First-principles data

PBE+D3 run on Ba2Ag2PAs (space group P-6m2) finished: single-crystal elastic constant C44 = 27.69 GPa
DFT (LDA) run on Mo3IrO8 (space group R-3), -2.4% biaxial strain in the (0001) plane, other dimensions held finished: total magnetic moment per atom = 0.23 μB per atom
DFT-r2SCAN run on GeSn3S5Se3 (space group Pm, #6), biaxially strained by +1.6% in the (001) plane, cell otherwise fixed finished: calculated electronic band gap = 0.73 eV
DFT-PBE run on MnP2FeO6 (space group R3), -0.5% biaxial strain in the (0001) plane finished: total magnetic moment per atom = 0.10 μB per atom
DFT-r2SCAN run on K3MnB2O6 (space group Pnnm, #58) finished: largest on-site spin moment = 3.680 μ_B
rVV10 run on RhCo (space group P-6m2, #187), (11-20)-plane biaxial strain: +0.5% finished: total magnetic moment per atom = 1.25 μB per atom
DFT-PBEsol run on ZnSiSb2 (space group R3m, #160) finished: formation enthalpy = 0.13 eV atom⁻¹
DFT-PBE run on GaAlBAs3 (space group P3m1, #156) finished: calculated minimum direct energy gap = 0.157 eV
DFT-PBEsol run on ScAlN2 (space group R-3m) finished: calculated electronic band gap = 0.41 eV
DFT-PBEsol run on KBaFe4As4 (space group C2/m, #12) finished: calculated electronic band gap = 0.00 eV
rev-vdW-DF2 run on RhSBr (space group Pmmn) finished: lattice parameter a = 3.566 Å, b-axis lattice constant = 4.630 Å, unit cell dimension c = 7.942 Å, D_calc = 5.443 g/cm³, ⟨d_NN⟩ = 2.406 Å
PET-MAD-S 1.6 (machine-learned potential) run on CuHfF6 (space group P-1, #2) (remark: doubtful) finished: K_0 = 24 GPa
DFT-PBEsol run on Ge3Si5 (space group Cm), +3% uniaxial strain along [100] finished: longest Si–neighbour distance in the first coordination sphere = 2.443 Å, average strain perpendicular to the loading direction = -0.506 %
MACE-MPA-0 (machine-learned potential) run on ordered Sn0.5Si2.5C (space group Cm, #8), (001)-plane biaxial strain: -1.5% finished: volume = 16.2 A^3/atom
PBEsol+D3(BJ)-ATM run on GeSiC2 (space group P-6m2), +1% uniaxial strain along [0001] finished: lowest q = 0 optical phonon frequency ν_opt (minus sign if imaginary) = 51.18 1/cm, mean high-frequency relative permittivity = 9.725, polarization-averaged long-wavelength refractive index = 3.119
DFT-PBEsol run on Y3Cu2 (space group P63/m), +3% biaxial strain in the (11-20) plane, other dimensions held finished: ⟨d_NN⟩ = 2.795 Å, shortest Y–neighbor distance in the first coordination shell = 2.874 Å, longest Y–neighbour distance in the first coordination sphere = 3.718 Å
MACE-MPA-0+D3(BJ) (machine-learned potential) run on Na3SbS4 (space group I-43m, #217), -2% [111] uniaxial strain finished: elastic strain energy = 0.570 meV/atom, stress along the uniaxial loading direction (positive for tension) = -0.446 GPa
DFT-PBEsol run on rhombohedral double perovskite Ba2BiTaO6, biaxially strained by +2% in the (0001) plane, cell otherwise fixed (remark: doubtful) finished: hole conductivity effective mass (directional harmonic mean) = 0.444 mₑ
DFT-PBE run on WCrO6 (space group P4/mmm, #123) finished: mean density of states in a window of roughly ±0.2 eV centred on E_F = 0.393 states/eV per atom, spin polarisation near the Fermi level = -31.31 %, largest on-site spin moment = 0.169 μ_B
MACE-MPA-0 (machine-learned potential) run on trirutile ZnTa2O6 finished: isotropic shear modulus μ (Hill approximation) = 83.46 GPa, Hill-averaged Young's modulus = 217.1 GPa, single-crystal elastic constant C11 = 234.6 GPa, single-crystal elastic constant C12 = 142.1 GPa, single-crystal elastic constant C13 = 133.9 GPa, single-crystal elastic constant C33 = 375.1 GPa
DFT-PBEsol run on HfO2 (space group Pca2_1, #29), (001)-plane biaxial strain: +2% finished: lattice parameter a = 5.309 Å, b-axis lattice constant = 5.098 Å, unit cell dimension c = 4.961 Å, D_calc = 10.41 g/cm³, ⟨d_NN⟩ = 2.067 Å, shortest O–neighbor distance in the first coordination shell = 2.043 Å; vs observed: unstrained HfO2 (phase not stated): density 10.108 g/cm³ (X-ray diffraction)
DFT-PBEsol run on H2CdGeO4 (space group Pm, #6) finished: lattice parameter a = 4.565 Å, b-axis lattice constant = 3.036 Å, unit cell dimension c = 5.135 Å, D_calc = 5.863 g/cm³, ⟨d_NN⟩ = 1.401 Å, β (conventional cell) = 92.53 degrees
DFT-PBE run on RuIrNi (space group I4mm, #107) (remark: doubtful: it includes the strain energy of another functional's geometry) finished: formation enthalpy = 0.07 eV atom⁻¹
DFT-PBEsol run on wurtzite ZnSe (space group P6_3mc, #186), +0.5% [0001] uniaxial strain finished: lattice parameter a = 3.968 Å, unit cell dimension c = 6.563 Å, D_calc = 5.356 g/cm³, ⟨d_NN⟩ = 2.438 Å, shortest Se–neighbor distance in the first coordination shell = 2.438 Å, longest Se–neighbour distance in the first coordination sphere = 2.447 Å; vs observed: unstrained ZnSe (P63mc): a = 4.003, c = 6.54 Å (single crystal); unstrained ZnSe (wurtzite, P63mc): density 5.26 g/cm³ (300 K)
DFT-PBEsol run on Pt2BeAg (space group Fm-3m, #225) finished: ⟨v_F⟩ = 9.651 10⁵ m/s
DFT-PBE run on HfWTi2Si4 (space group Pm, #6) finished: volume = 15.3 A^3/atom
PET-OMAD-S (machine-learned potential) run on Ga5AlN5P (space group P3m1, #156), (0001)-plane biaxial strain: +1.5% finished: elastic strain energy = 5.631 meV/atom, mean in-plane stress (negative in compression) = 4.689 GPa
PW91 run on MnTe (space group P63/mmc), at 3 GPa finished: total magnetic moment per atom = 0.00 μB per atom
DFT (LDA) run on Ga2AlAs2Sb (space group Imm2, #44) finished: volume = 24.1 A^3/atom
SCAN run on HgSe2 (space group Pa-3, #205) finished: volume = 25.8 A^3/atom
GFN1-xTB (tight binding) run on Si2GeC (space group P63mc) finished: volume = 16.6 A^3/atom
HSE06@PBE run on MgZnPI, sheet, +2% uniaxial strain in its plane, at right angles to a shortest lattice vector (remark: doubtful) finished: IP = 3.66 eV